Simulation summary

At the DD-r²SCANH with spin-orbit coupling level, CsTl2LaF6 (P-3m1) shows an excess of the least direct gap over the band gap by DD-r2SCANH of 0.18 eV.
At the r²SCAN+rVV10 level, Ba2ThP2S (P-3m1) shows a volume of 31 Å³/atom.
According to r²SCAN+rVV10, KAgPdBr6 (R3) has a volume of 27 Å³/atom.
According to GGA-PBE, LaAu$_{2}$Al (Cmcm, no. 63) has a bulk modulus of 86 GPa.
At the r²SCANh level, MnCrO$_{4}$ (manganese(II) chromate) (I4$_{1}$/a, no. 88) shows a calculated band gap of 1.0 eV.
At the r²SCAN+U level, Co$_{2}$(AsO$_{4}$)(OH) (cobalt(II) arsenate hydroxide) (Pnnm, no. 58) shows a largest altermagnetic splitting of 0.07 eV, a mean altermagnetic splitting of 0.008 eV and a lead of the best altermagnetic order over the best other of 1.4 meV per magnetic atom.
At the GGA-PBE level, KFeSi2O6 (Fdd2) shows a volume of 17 Å³/atom.
According to r²SCAN+rVV10, LiTl2O2F3 (P-3m1) has a density of 5.78 g/cm³, an energy above competing phases of 336 meV/atom and a cohesive energy of 3.39 eV/atom.
According to r²SCAN, Ba$_{2}$CePaO$_{6}$ (C2/m, no. 12) has a density of 6.98 g/cm³, an energy above competing phases of -55 meV/atom and a cohesive energy of 6.72 eV/atom.
At the r²SCAN+rVV10 level, Sr$_{3}$S$_{2}$I$_{2}$ (R-3m, no. 166) shows an energy of formation of -2.2 eV/atom.
According to GGA-PBE, AuCu3-type ScIn$_{3}$ has a volume of 23 Å³/atom. Experiment gives ScIn3 (Pm-3m) a volume of 22.18 Å³/atom (diffraction).
At the r²SCANh level, VCl4 (P2/m) shows a band gap by r2SCANh of 2.05 eV and an excess of the least direct gap over the band gap by r2SCANh of 0.13 eV.
At the r²SCAN+U level, CoV$_{2}$O$_{6}$ (cobalt(II) metavanadate) (C2/m, no. 12) shows a density of 1.86 g/cm³.
At the r²SCAN+rVV10 level, SrIn2O4 (Fd-3m) shows a density of 6.02 g/cm³, an energy above competing phases of 81 meV/atom and a cohesive energy of 4.89 eV/atom.
At the r²SCAN level, KMnBi (P4/nmm, no. 129) shows a net moment of 0.0 μB/atom.
According to HSEsol, CdInAlTe$_{4}$ (I-4, no. 82) has an energy of formation of -0.5 eV/atom.
At the r²SCAN+rVV10 level, TlCrS$_{2}$ (R3m, no. 160) shows a largest atomic moment of 2.80 μB, a magnetisation of 0.43 T and a lead of parallel spins over the best other order of 1 meV per magnetic atom. Measurements on TlCrS2 (phase not stated) find a saturation moment per atom of 0.497 μB (powder, 3 K).
According to HSE06, Cs$_{2}$VSb$_{2}$ (Ibam, no. 72) has a calculated least direct gap of 1.10 eV.
At the r²SCAN level, Co$_{3}$Au$_{3}$Zn$_{2}$Ga$_{4}$ (P4/mmm, no. 123) shows an energy of formation of -0.1 eV/atom.
According to GGA-PBE, RbScSe2 (R-3m) has a net moment of 0.0 μB/atom.
According to r²SCAN+rVV10, NaMn2Cd2P3 (R3m) has an energy of formation of -0.4 eV/atom.
According to r²SCAN, Na$_{2}$TiTaO$_{5}$F (Pc, no. 7) has a net moment of 0.0 μB/atom.
According to r²SCAN, Li2Pd2Sn (R3m) has a net moment of 0.0 μB/atom.
At the r²SCAN+rVV10 level, Ba(OH)$_{2}$ (barium dihydroxide) (Imm2, no. 44) shows a volume of 13 Å³/atom. In the lab, Ba(OH)2 (P21/c) shows a volume of 12.40 Å³/atom (150 K, diffraction).
According to r²SCAN+rVV10, CsSb(PO$_{4}$)$_{2}$ (P-3, no. 147) has a shear modulus of 31 GPa and a Young's modulus of 72 GPa.
According to GGA-PBE, Mg$_{2}$Hf$_{7}$Os$_{3}$Rh$_{6}$ (P-3m1, no. 164) has a volume of 17 Å³/atom.
At the GGA-PBE level, RbIrSe$_{2}$ (R-3m, no. 166) shows a density of 7.34 g/cm³, an energy above competing phases of 2 meV/atom and a cohesive energy of 3.93 eV/atom.
At the rev-vdW-DF2 level, TiTe$_{3}$ (titanium tritelluride) (P2$_{1}$/m, no. 11) shows a density of 6.64 g/cm³, an energy above competing phases of 27 meV/atom and a states at Fermi level of 0.40 per eV per atom.
At the r²SCAN+U+rVV10 level, MnC2O4 (#14) shows an energy of formation of -1.5 eV/atom.
According to r²SCAN+U, CoGaAlO4 (Imma) has a calculated least direct gap of 3.64 eV.
At the GGA-PBE level, BaAuAl$_{3}$ (I4mm, no. 107) shows a volume of 23 Å³/atom.
At the r²SCAN+U level, Fe3CrO6 (R32) shows a largest atomic moment of 3.93 μB and a lead of parallel spins over the best other order of -197 meV per magnetic atom.